First-principles data

With r2SCAN, we obtain for the (100) surface of VCoNi$_{2}$Si$_{5}$ [Imm2, no. 44] (slab thickness = 7.6 Å) a near-Fermi-level density of states (DOS, window half-width ≈ 0.2 eV) of 0.347 states/eV per atom. With WC, we obtain for the (110) surface of Ni (slab thickness = 7.3 Å) a near-Fermi-level density of states (DOS, window half-width ≈ 0.2 eV) of 1.739 states/eV per atom, a spin polarisation in the vicinity of the Fermi level of -82.76 % and a largest on-site spin moment of 0.785 Bohr magnetons. With PBEsol, we obtain for YZr$_{3}$C$_{2}$S$_{2}$ [P3m1, no. 156] a lowest zone-centre optic mode frequency (negative when imaginary) of 98.32 cm⁻¹. With HSE06, we obtain for neutral interstitial Ge in Hf$_{3}$Ge [P1, no. 1] (32-atom simulation cell, Ge-rich chemical potentials) (remark: doubtful: it includes the strain energy of another functional's geometry) a formation enthalpy of 1.14 eV. Calculations on alpha-CuI$_{2}$O$_{6}$ with HISS (remark: doubtful) yield a calculated maximum gap around the Fermi energy of 4.542 eV. With r2SCAN, we obtain for a neutral Sr vacancy in Sr$_{2}$Pd$_{4}$Ga$_{3}$Al [P$\bar{4}$m2, no. 115] (40-atom host supercell, chemical potentials taken from the elemental phases) (remark: doubtful) a formation enthalpy of 3.20 eV. With HSE06, we obtain for a substitutional Hf impurity at the Pd site in 1T-PdTe$_{2}$ (1 out of 9) (remark: doubtful: it includes the strain energy of another functional's geometry) a ΔE$_{sub}$ of -0.28 eV. Calculations on the (110) surface of Co$_{4}$Ga$_{3}$Al [P4/mmm, no. 123] (slab thickness = 8.0 Å) with HSE06 yield a calculated energy band gap of 0.00 eV. Calculations on Nb3Cr3C [Fd-3m] with r2SCAN yield a unit-cell parameter a of 11.50 Å. With optPBE-vdW, we obtain for Hg$_{3}$STe$_{2}$ [Imm2, no. 44] a ΔH$_{f}$ of -0.08 eV atom⁻¹. With PBEsol, we obtain for the (11$\bar{2}$0) surface of PdNi$_{3}$In$_{6}$ [P3m1, no. 156] (slab thickness = 4.4 Å) an electron work function of 4.37 eV. With r2SCAN, we obtain for the (100) surface of AgBiSTe [P4/nmm, no. 129] (slab thickness = 4.7 Å) a surface energy of 0.15 J/m^2. Calculations on NaLi$_{3}$Be$_{4}$Sb$_{4}$ [I4mm, no. 107] with PBEsol yield a hole effective mass (harmonic mean over directions) of 0.235 m_e, a VRH shear modulus G of 20.53 GPa, a Hill-averaged Young's modulus of 52.90 GPa, a maximum phonon frequency at Γ (simulation cell) of 482.9 cm⁻¹, a ΔH$_{mix}$ relative to NaBeSb (P4/nmm) and LiBeSb (P4/nmm) of 15.34 meV per atom and a ν$_{VRH}$ of 0.288. With PBEsol, we obtain for a substitutional Sb impurity at the Ge site in La$_{2}$Cu$_{2}$GeSn [P$\bar{6}$m2, no. 187] (1 out of 4) a near-Fermi-level density of states (DOS, window half-width ≈ 0.4 eV) of 0.571 states/eV per atom. With r2SCAN, we obtain for a substitutional Zn impurity at the Ga site in Ca$_{5}$InGa$_{2}$ [I4/mcm, no. 140] (25% Zn doping) a unit-cell parameter a of 8.087 Å, a unit-cell parameter c of 14.87 Å, an avg. dopant–NN distance of 2.462 Å and a lattice volume change on a per-atom basis of -0.040 %. Calculations on Ta$_{2}$Nb$_{2}$MoP$_{5}$ [P$\bar{6}$m2, no. 187] with r²SCAN-L yield a near-Fermi-level density of states (DOS, window half-width ≈ 0.4 eV) of 0.314 states/eV per atom. Calculations on the (100) surface of Co$_{3}$Ni [I4/mmm, no. 139] (slab thickness = 3.5 Å) with HSE06 yield a calculated energy band gap of 0.00 eV. Calculations on the (001) surface of Ti3ZnAl [Cmcm] (7.8 Å film) with PBEsol yield a near-Fermi-level density of states (DOS, window half-width ≈ 0.2 eV) of 1.294 states/eV per atom. With r2SCAN, we obtain for HfCoAl$_{2}$ [P4/mmm, no. 123] a near-Fermi-level density of states (DOS, window half-width ≈ 0.4 eV) of 0.507 states/eV per atom, a spin polarisation in the vicinity of the Fermi level of -14.70 % and a largest on-site spin moment of 0.856 Bohr magnetons. Calculations on the (100) surface of Mg$_{2}$Pd$_{3}$Zn$_{4}$ [C2/m, no. 12] (slab thickness = 8.3 Å) with r2SCAN yield an average distance from each atom to its closest neighbor of 2.637 Å, a distance between the top and bottom atomic planes of the slab of 7.080 Å and a closest atom–atom distance of 2.600 Å. With HSE06, we obtain for the (100) surface of FrGaSSe [P$\bar{1}$, no. 2] (slab thickness = 5.5 Å) a calculated energy band gap of 3.48 eV. Calculations on TiFeCo4 [F-43m] with PBEsol (remark: doubtful) yield a unit-cell parameter a of 6.509 Å. With PBEsol+D3(BJ), we obtain for a substitutional Bi impurity at the Mg site in zinc-blende MgTe (1 out of 16) (remark: doubtful) a ΔE$_{sub}$ of 3.18 eV. Calculations on the (11$\bar{2}$0) surface of CaAu$_{2}$Al [R$\bar{3}$m, no. 166] (slab thickness = 4.5 Å) with HSE06 (remark: doubtful) yield a near-Fermi-level density of states (DOS, window half-width ≈ 0.2 eV) of 0.277 states/eV per atom. Measurements on GaTe0.5Se0.5 (alloy, monoclinic, C2/m) find a band gap of 1.8 eV (nanostructure, photoluminescence). With HISS+SOC, we obtain for a two-dimensional structure of Ga$_{2}$TeSe [Pnma, no. 62] (2 monolayers) a calculated energy band gap of 2.13 eV. With PBEsol, we obtain for a neutral Cs vacancy in Cs2SiH6 [Fm-3m] (36-atom cell) (remark: doubtful: the moment doesn't fit the electron count, so bands are partly filled on this k-mesh) a net spin magnetization integrated over the cell of 0.779 Bohr magnetons and a largest on-site spin moment of 0.023 Bohr magnetons. Calculations on a neutral Pt vacancy in LaPtCu$_{4}$ [F$\bar{4}$3m, no. 216] (24 atoms per supercell) with r²SCAN+SOC yield a near-Fermi-level density of states (DOS, window half-width ≈ 0.4 eV) of 0.466 states/eV per atom. With r2SCAN, we obtain for a substitutional Co impurity at the Ni site in Ba$_{3}$CaNi [R$\bar{3}$m, no. 166] (1 out of 7) a near-Fermi-level density of states (DOS, window half-width ≈ 0.4 eV) of 0.855 states/eV per atom. Calculations on a neutral Ni vacancy in Mg2NiAg [Fm-3m] (32-atom cell) with r2SCAN yield a mean outward displacement of first-shell atoms from the defect site of 0.009 Å and a displacement d$_{max}$ of the most displaced host atom of 0.052 Å. Calculations on a substitutional Mn impurity at the Mo site in A15 Mo$_{3}$Sn (1 out of 24) with HSEsol yield a near-Fermi-level density of states (DOS, window half-width ≈ 0.4 eV) of 0.449 states/eV per atom, a spin polarisation in the vicinity of the Fermi level of 1.17 % and a largest on-site spin moment of 3.982 Bohr magnetons. With HSE06+D3(BJ), we obtain for TcCl$_{3}$ [R$\bar{3}$m, no. 166] (remark: doubtful: it includes the strain energy of another functional's geometry) a ΔH$_{f}$ of -0.80 eV atom⁻¹. Calculations on a substitutional Sc impurity at the Ba site (site 2 of 2) in Ba$_{2}$ZnO$_{3}$ [C2/c, no. 15] (1 out of 8) with r2SCAN yield a unit-cell parameter a of 5.761 Å, a lattice parameter b of 11.26 Å, a unit-cell parameter c of 12.58 Å, an avg. dopant–NN distance (6 neighbors) of 2.267 Å and a lattice volume change on a per-atom basis of -2.498 %.